DFT results

[DFT (PBEsol)] GeSnO4 [C2, no. 5]: conduction-band effective mass = 0.50 m_0
[PBE+D3(BJ)] Hf2S3Se [P3m1, no. 156]: volume per atom = 22.5 Å³/atom
[DFT (PBEsol)] SrBiSbO6 [P312, no. 149], 10 GPa (remark: without LO-TO splitting): top zone-centre optical mode = 676 cm-1
[HSE06@PBE] CuPt-ordered GaAlAs2 [R3m]: calculated min. direct gap = 1.363 eV
[DFT (PBE)] PtGeSeTe [R3m]: formation energy from the elements = -0.07 eV atom⁻¹
[LAK] W2O3S3 [Cmm2, no. 35], 4 GPa (remark: doubtful): DOS within ~0.2 eV of EF = 0.082 states/eV per atom
[DFT-LDA] BiPS4 (bismuth thiophosphate) [I-4, no. 82]: hole eff. mass (directional harmonic avg.) = 0.602 m_0, GH = 9.06 GPa, E_Hill = 25.15 GPa, C11 = 63.90 GPa, C12 = 43.86 GPa
[DFT (PBE)] Sc2GaN3 [C2/m, no. 12], -3% strain applied along the [100] axis: distance from gallium to the furthest atom in its first coordination sphere = 2.337 angstrom, average strain perpendicular to the loading direction = 0.749 %
[rev-vdW-DF2] beta-zirconium nitride iodide, -1% isotropic strain within the (0001) plane: hole eff. mass (directional harmonic avg.) = 0.596 m_0, elastic strain energy = 2.853 meV per atom, mean in-plane stress (negative in compression) = -2.192 GPa
[PET-MAD-S 1.6 (machine-learned potential)] Pb2MgSe2Te [P-3m1, no. 164], +0.8% strain applied along the [0001] axis (remark: without LO-TO splitting): top zone-centre optical mode = 219 cm-1
[DFT-LDA] K4CdP2 [R-3m]: a-axis lattice constant = 5.512 angstrom, unit-cell parameter c = 26.48 angstrom, theoretical density = 2.365 g/cc, ⟨dNN⟩ = 2.848 angstrom, shortest P–X distance (X in the first shell) = 2.369 angstrom, distance from phosphorus to the furthest atom in its first coordination sphere = 2.369 angstrom [measured: a = 5.681 Å (single crystal, single-crystal X-ray diffraction)]
[DFT-LDA] TiSiO4 [F-43m]: calculated min. direct gap = 4.211 eV
[PET-OMat-S (machine-learned potential)] PtFeNi6 [Fm-3m]: lowest Γ-point phonon frequency excluding acoustic modes (imaginary reported as negative) = 106.7 cm-1
[DFT (PBEsol)] CdZn3O4 [Pm, no. 6]: shortest Cd–X distance (X in the first shell) = 2.156 angstrom, distance from cadmium to the furthest atom in its first coordination sphere = 2.204 angstrom
[DFT (PBEsol)] WMoS2Se2, 2D sheet, both in-plane lattice constants changed by +3.2% (remark: doubtful): ionization potential = 5.21 eV
[PET-OMat-S (machine-learned potential)] Ga3AlN2P2 [P3m1, no. 156]: C44 = 48.60 GPa, Poisson's ratio νH in the Hill approximation = 0.264, empirically estimated Vickers hardness = 8.897 GPa, speed of sound (longitudinal, polycrystalline) = 6.542 km/s, shear sound speed (polycrystalline) = 3.705 km/s, elastic-constant Debye temperature TD = 489.1 K
[DFT (PBEsol)] CuCrO2 [C2/m], +1% biaxial strain in the (001) plane, other dimensions held: conduction-band effective mass = 0.86 m_0
[PET-MAD-S 1.6 (machine-learned potential)] Ti4C3N [Pm-3m, no. 221], -1.5% strain applied along the [001] axis: elastic strain energy = 3.616 meV per atom, uniaxial stress σ (positive in tension) = -7.862 GPa
[DFT (PBE)] MgSbF5 [P2_1/c, no. 14]: conduction-band effective mass = 0.92 m_0
[DFT (r2SCAN)] La2ScAlO6 [P4/mmm, no. 123], 4.5 GPa: conduction-band effective mass = 0.57 m_0
[rev-vdW-DF2] 1T-platinum disulfide [P-3m1, no. 164], -3.6% isotropic strain within the (0001) plane (remark: without LO-TO splitting): top zone-centre optical mode = 340 cm-1 [measured: PtS2 (P-3m1): highest zone-centre phonon = 343 cm⁻¹ (film, Raman)]
[DFT (PBEsol)] In2AlP3 [P3m1, no. 156], with the lattice vectors of In2AlAs3: bulk modulus K = 43 GPa
[MACE-MPA-0 (machine-learned potential)] ZrTi3O8 [P2, no. 3]: formation energy from the elements = -3.25 eV atom⁻¹
[DFT (PBEsol)] SnGe2SeTe2 [P3m1, no. 156], [0001], [1-100] shear strain component = +3.6% (remark: doubtful: the gap is so narrow that the bands may be crossed or inverted): calculated min. direct gap = 0.113 eV